Calculations on Ba2YAuO4 (P4/mmm) with HSE06 yield a computed least direct gap of 3.01 eV.
Calculations on hexagonal LuPSZn (P6₃mc) with HSE06 yield a computed least direct gap of 3.17 eV.
Calculations on orthorhombic Br₃K (Pnma) with r²SCAN+rVV10 yield a computed least direct gap of 2.49 eV.
Calculations on Bi4Se3S3 (Pmn21) with HSE06 yield a computed least direct gap of 1.71 eV.
With r²SCAN, we obtain for orthorhombic K₃NiO₅Si (Cmc2₁) a computed least direct gap of 0.70 eV.
With r²SCAN, we obtain for V2O5 (C2) (no spin) a computed least direct gap of 3.18 eV. As measured, V2O5 (Pmmn) has a smallest direct gap of 2.3 eV (powder, diffuse reflectance).
With HSEsol, we obtain for monoclinic CaSe₄Y₂ (P2/m) a computed least direct gap of 1.85 eV, a density of 4.59 g/cm³ and an energy above competing phases of 14 meV/atom. Experimentally, CaSe4Y2 (Yb3Se4 type) has a density of 4.47 g/cm³ (X-ray).
Calculations on rhombohedral F₆PdZn (R3̄) with r²SCAN yield a computed least direct gap of 2.16 eV.
Calculations on monoclinic Br₃NbTe (P2/c) with HSE06 yield a computed least direct gap of 1.66 eV.
With HSE06, we obtain for monoclinic Hf₅Se₁₀Sn₂Te₂ (Pm) a computed least direct gap of 1.10 eV.
Calculations on BaZnOTe (Cmcm) with HSEsol yield a computed least direct gap of 2.47 eV, a density of 6.33 g/cm³ and an energy above competing phases of 89 meV/atom.
Calculations on monoclinic HfMgS₆Y₂ (P2₁/c) with HSE06 yield a computed least direct gap of 3.15 eV.
With r²SCANh, we obtain for NaLa3ZnO6 (R-3c) a computed least direct gap of 4.93 eV, a density of 6.58 g/cm³ and an energy above competing phases of 9 meV/atom.
Calculations on tetragonal As₂Be₂CuNa (P4/nmm) with HSEsol yield a computed least direct gap of 1.72 eV, a density of 4.58 g/cm³ and an energy above competing phases of 22 meV/atom.
Calculations on orthorhombic ordered Ba₀.₅Ca₀.₅I₂ (P2₁2₁2₁) with HSEsol yield a computed least direct gap of 4.63 eV, a density of 4.62 g/cm³ and an energy above competing phases of 54 meV/atom.
With r²SCAN+rVV10, we obtain for cubic BaBr₆Cs₂Ra (Fm3̄m) a computed least direct gap of 4.54 eV.
With HSE06, we obtain for Ba(CN)2 (P42/nmc) a computed least direct gap of 6.39 eV.
Calculations on orthorhombic As₃Rb₂ (Fmmm) with HSEsol yield a computed least direct gap of 0.87 eV, a density of 3.79 g/cm³ and an energy above competing phases of -6 meV/atom.
Calculations on Ge2SiSe3 (Cm) with HSE06 yield a computed least direct gap of 0.46 eV.
Calculations on rhombohedral CaHfN₂ (R3̄m) with HSE06 yield a computed least direct gap of 2.31 eV.
Calculations on TlCdCl3 (Pnma) with HSE06 yield a computed least direct gap of 4.30 eV.
With r²SCAN, we obtain for Ca2(OH)4·3H2O (C2) a computed least direct gap of 5.39 eV.
Calculations on orthorhombic CsO₃Rb₅ (Amm2) with HSE06 yield a computed least direct gap of 2.86 eV.
With HSE06, we obtain for foordite Nb₂O₆Sn a computed least direct gap of 2.57 eV.
With r²SCAN+U, we obtain for CaTi2O4 (Cmcm) a computed least direct gap of 1.26 eV.
Calculations on CdSe (Fm-3m) with HSEsol yield a computed least direct gap of 1.91 eV, a density of 7.17 g/cm³ and an energy above competing phases of 121 meV/atom. Experimentally, CdSe (P63mc) has a density of 5.74 g/cm³ (300 K). Experimentally, CdSe (hexagonal, P63mc) has a band gap of 1.74 eV.
With HSE06, we obtain for LiSO3F (P1) a computed least direct gap of 7.66 eV.
Calculations on BaBe3O4 (P-62c) with r²SCAN yield a computed least direct gap of 4.87 eV.
Calculations on CsYTe4 (P4/nbm) with HSE06 yield a computed least direct gap of 1.49 eV.
With r²SCANh, we obtain for orthorhombic CdGa₂GeN₄ (Pmn2₁) a computed least direct gap of 2.54 eV, a density of 6.52 g/cm³ and an energy above competing phases of 21 meV/atom.
Calculations on tetragonal HfO₅W (P4/nmm) with HSE06 yield a computed least direct gap of 4.08 eV, a density of 7.06 g/cm³ and an energy above competing phases of 83 meV/atom.
Calculations on monoclinic BiO₂Tl (P2₁/m) with r²SCAN+rVV10 yield a computed least direct gap of 2.19 eV.